First-principles data

tetragonal Ni5SbAs in P4/mmm; r2SCAN; Vzz(Sb): -2.27 ×10²¹ V/m²; quadrupole asymmetry parameter for antimony: 0.00; modulus of the antimony nuclear quadrupole coupling e²Qq/h: 29.7 MHz; highest Sb NQR frequency: 8.92 MHz; Vzz(As): 5.64 ×10²¹ V/m²; quadrupole asymmetry parameter for arsenic: 0.00
triclinic Ca5Y7Al16Cr2Si2O48 in P1; r2SCAN+U; VBM offset between the two spin channels: 0.40 eV; width of the fully spin-polarized energy window above the CBM: 1.32 eV
orthorhombic La2MnRhSi4 in Amm2; r2SCAN; volume per atom: 19 A^3/atom
monoclinic BiCdO2Br in P2_1/m; HSE06; computed energy gap: 3.7 eV [experiment: BiCdO2Br (alloy, I4/mmm): band gap 2.76 eV (nanostructure, diffuse reflectance)]
tetragonal Ca2Ni6P5 in I4/mmm; r2SCAN; average interband ε₂ between 800 and 2500 nm: 27
tetragonal Mg6AgZn in I4/mmm; r2SCAN; reflectance at 450 nm: 89 %; reflectance at 550 nm: 88 %; reflectance at 633 nm: 86 %; reflectance at 650 nm: 86 %
orthorhombic BaEuGa4O8 in Imm2; r2SCAN; N_5d(EF) of Ba in states/(eV·Ba atom): 0.003; N_5d(EF) of Eu in states/(eV·Eu atom): 0.012; N_4f(EF) of Eu in states/(eV·Eu atom): 3.77; N_4s(EF) of Ga in states/(eV·Ga atom): 0.007; N_4p(EF) of Ga in states/(eV·Ga atom): 0.002; N_2p(EF) of O in states/(eV·O atom): 0.005
Rb3PaU2Te6 in C2/m; r2SCAN+rVV10; size of the spin moment per protactinium atom with spin-orbit interaction included: 1.29 Bohr magnetons; size of the spin moment per uranium atom with spin-orbit interaction included: 2.65 Bohr magnetons
ScHf2AlC in P4/mmm; r2SCAN; n(C 2p) per atom summed over filled states: 3.4; occupied C 2p band center relative to the Fermi level: -3.61 eV
orthorhombic GdDyS2Br2 in Pmm2; r2SCAN+rVV10 shifted to the HSE06 gap; static index of refraction (electronic only): 2.13; ε∞: 4.54; optical constant n at 589 nm: 2.22; zero-frequency electronic birefringence Δn(0): 0.118; refractive-index anisotropy at 589 nm: 0.156; constringence: 17
monoclinic C5H5NICl in P2_1/m; r2SCAN+rVV10; electron DOS effective mass: 6.9 m_e; effective density of states at the conduction band edge at room temperature: 4.5e+20 cm^-3; gap to the next-higher conduction band: 0.00 eV; effective mass (holes): 6.6 m_e; mdh*: 7.4 m_e; hole effective density of states (Nv) at room temperature: 5e+20 cm^-3
monoclinic Mo2Ga3Al4 in C2/m; r2SCAN; formation energy per atom: -0.2 eV/atom
monoclinic C5H7FO4 in P2_1/c; r2SCAN+rVV10 shifted to the HSE06 gap; refractive index n along [010] at λ = 589 nm: 1.54; index of refraction at 589 nm for light polarized 16° from the c-axis: 1.57; RI at 589 nm (vibration direction 13° from a): 1.65
orthorhombic CoPO4 in Pnma; HSE06; computed energy gap: 2.9 eV
tetragonal ScNi2As2 in P4/nmm; r2SCAN; n(As 4p) per atom summed over filled states: 3.8; occupied As 4p band center relative to the Fermi level: -4.80 eV
orthorhombic HoCoSn in Pnma; r2SCAN; G: 51.0 GPa; Young's modulus: 126 GPa; lateral contraction ratio ν: 0.24; density: 9.19 g/cc; bulk modulus B: 78.6 GPa; universal anisotropy: 0.24